Simulation summary

## Ca4PbTe5 (100) [I4/mmm, no. 139], 9.0 Å film
DFT (LDA) results
calculated minimum vertical band gap: 1.208 eV

## LiNaO4Se (100) [I-4, no. 82], 10.5 Å film
TASK results
calculated minimum vertical band gap: 6.082 eV

## CsRbSbTl (100) [Imm2, no. 44], 4.6 Å film
HISS results
calculated minimum vertical band gap: 1.187 eV

## BeMgSe2 (110) [I-42d, no. 122], 4.0 Å film
DFT-HSE06 results
calculated minimum vertical band gap: 4.383 eV

## zirconium disulphide [P21/m, no. 11]
HISS results
calculated minimum vertical band gap: 2.542 eV

## diindium trisulfide [Cm, no. 8], 2D sheet, 1 layer
HSE06+D3 results
calculated minimum vertical band gap: 2.708 eV
experimental value: bulk In2S3 (β, I41/amd): smallest direct gap = 2.03 eV (300 K, optical)

## BeSiTe4Tl2 (100) [I-42m, no. 121], 8.3 Å film
DFT-HSE06 results
calculated minimum vertical band gap: 1.089 eV

## InSSb3Te5 [Cm, no. 8], 2D sheet, 3 layers
HISS results
calculated minimum vertical band gap: 0.725 eV

## Ca5O6Zn (010) [C2/m, no. 12], 5.0 Å film
DFT-HSE06 results
calculated minimum vertical band gap: 2.180 eV

## Bi2Li4Sr (11-20) [R-3m, no. 166], 9.5 Å film
HSE12+SOC results
calculated minimum vertical band gap: 0.887 eV

## orthorhombic cadmium metastannate (100), 5.6 Å film
DFT-PBEsol results
calculated minimum vertical band gap: 1.085 eV
experimental value: bulk CdSnO3 (Pnma): optical gap = 3.0 eV (at an unstated temperature)

## Au2Bi2InSb (11-20) [R3m, no. 160], 4.7 Å film
DFT-HSE06 results
calculated minimum vertical band gap: 0.324 eV

## AsCdPPb (010) [Cc, no. 9], 8.6 Å film
DFT-r2SCAN results
calculated minimum vertical band gap: 0.664 eV

## Mo2SSeTe2 [Cm, no. 8], 2D sheet, 4 layers
r²SCAN+D3(BJ) results
calculated minimum vertical band gap: 0.874 eV

## LaP5Y4 (100) [Immm, no. 71], 8.0 Å film
EV93 results
calculated minimum vertical band gap: 0.178 eV

## CaGeO6Se (11-20) [P312, no. 149], 4.9 Å film
rVV10 results
calculated minimum vertical band gap: 2.669 eV

## B3NPAs [Cm], (010) surface, 5.9 Å film
r²SCAN+D4 results
calculated minimum vertical band gap: 1.839 eV

## Br6LiRb2Rh (10-10) [P-3m1, no. 164], 12.6 Å film
DFT-HSE06 results
calculated minimum vertical band gap: 3.129 eV

## Se6TeTi2 [C2/m, no. 12], 2D sheet, 1 layer
HSE12 results
calculated minimum vertical band gap: 1.035 eV

## Pt2S2Se4Zr [Cm, no. 8], 2D sheet, 2 layers
HSE06+D3 results
calculated minimum vertical band gap: 1.752 eV

## BeSeTe2Zn2 (11-20) [P3m1, no. 156], 6.1 Å film
HISS results
calculated minimum vertical band gap: 3.003 eV

## stannite Cu2HgSiTe4 [I-42m], (100) surface, 15.2 Å film
HSE12 results
calculated minimum vertical band gap: 0.745 eV

## BeGeSb2 [I-42d, no. 122]
HISS results
calculated minimum vertical band gap: 1.115 eV
hole effective mass (harmonic mean over directions): 0.161 m0

## AuKTe2 [P4/mbm, no. 127]
DFT-HSE06 results
calculated minimum vertical band gap: 1.652 eV